Simulation summary

compound; space group; system; method; remark; result; observed
Na3Ba3AsSb2; P-62m; -; PET-OMat-S (machine-learned potential); -; ΔEf -0.8 eV per atom; -
cubic AlCu₄Hf; F-43m; -; DFT (LDA); -; near-Fermi-level density of states (DOS, window half-width ≈ 0.2 eV) 0.458 states/eV per atom; -
NaBrF2; P63/mmc; -; DFT-HSE06; -; ΔEf -1.7 eV per atom; -
MgTiAuAg; F-43m; -; PET-MAD-S 1.6 (machine-learned potential); -; ΔEf -0.3 eV per atom; -
tetragonal Au₂RuY₃; P4/mmm; -; r2SCAN+rVV10; -; ΔEf -0.8 eV per atom; -
rhombohedral InCsBr₂; R-3m; -; DFT-r2SCAN; -; ΔEf -1.4 eV per atom; -
rhombohedral caesium hexachloroantimonate; R-3; +1.2% biaxial strain in the (0001) plane; DFT-PBEsol; doubtful: two programs disagree under PBEsol; signed birefringence (nε − nω) 0.045; -
monoclinic ZnLi₂SiS₂Se₂; C2; -; r2SCAN+SOC; -; ΔEf -1.1 eV per atom; -
tetragonal Al₂CuZr; P4/mmm; -; DFT-r2SCAN; -; calculated energy band gap 0.0 eV; -
Zr3Pt2RhZn3; P-62m; -; DFT-HSE06; -; near-Fermi-level density of states (DOS, window half-width ≈ 0.2 eV) 0.512 states/eV per atom; -
orthorhombic dibarium germanate; Ama2; -; DFT-PBEsol; -; "frequency of the lowest Γ-point optical mode (negative values denote imaginary frequencies) 54.68 cm⁻¹; ⟨ε∞⟩ 3.654; polarization-averaged long-wavelength refractive index 1.912"; Ba2GeO4 (orthorhombic, Pnma): refractive index = 1.87 (at 589 nm, greatest principal value)
tetragonal ordered Sc₂TiMg₀.₅Zn₀.₅N; I4/mmm; -; PET-OMat-S (machine-learned potential); -; average volume per atom 17 Å3/atom; -
monoclinic barium sulphite; P2₁/m; -; DFT-r2SCAN; -; Debye temperature from elastic wave velocities 334.9 K; -
wurtzite carborundum; -; +1.2% shear strain between [11-20] and [1-100]; GLLB-SC; -; calculated energy band gap 3.8 eV; unstrained SiC (P63mc): band gap = 3.33 eV (optical)
chalcopyrite copper aluminium ditelluride; -; -1.5% biaxial strain in the (100) plane; r2SCAN0; -; "calculated direct gap Eg,dir 3.066 eV; strain energy 3.187 meV per atom; average in-plane stress (tensile positive) -1.210 GPa"; unstrained CuAlTe2 (I-42d): band gap = 2.06 eV (approximate)
Nb2CSi; Pmn21; -; MS1; -; ΔEf -0.3 eV per atom; -
tetragonal RhZrLu₂; P4/mmm; on the lattice of Hf2ZrRh; PET-OMat-S (machine-learned potential); -; frequency of the lowest Γ-point optical mode (negative values denote imaginary frequencies) 80.46 cm⁻¹; -
tetragonal titanium orthosilicate; I-4m2; -; PBEsol+U; doubtful; CBM effective mass 1.25 m0; -
cubic Al₂MnV; F-43m; -1% uniaxial strain along [110]; DFT-PBEsol; -; average volume per atom 13 Å3/atom; -
Hf4C3N; Pm-3m; -; DFT-HSE06; -; near-Fermi-level density of states (DOS, window half-width ≈ 0.2 eV) 0.129 states/eV per atom; -
zinc-blende manganese mononitride; -; -; BEEF-vdW; without LO-TO splitting; highest Γ-point phonon frequency 498 cm⁻¹; -
monoclinic CdAgI₃; C2/m; -; HSE06+D3(BJ); -; calculated energy band gap 2.7 eV; -
rhombohedral Sn₃Mg₂S₃Se₂; R-3m; -; BLYP; -; ΔEf -0.9 eV per atom; -
orthorhombic CoMnLa₂Si₆; Amm2; -; DFT-r2SCAN; -; "a-axis lattice constant 5.928 angstrom; cell length b 5.912 angstrom; unit-cell parameter c 9.750 angstrom; density 5.445 g/cc; average nearest-neighbor distance 2.431 angstrom; shortest Si–neighbor distance in the first coordination shell 2.247 angstrom"; -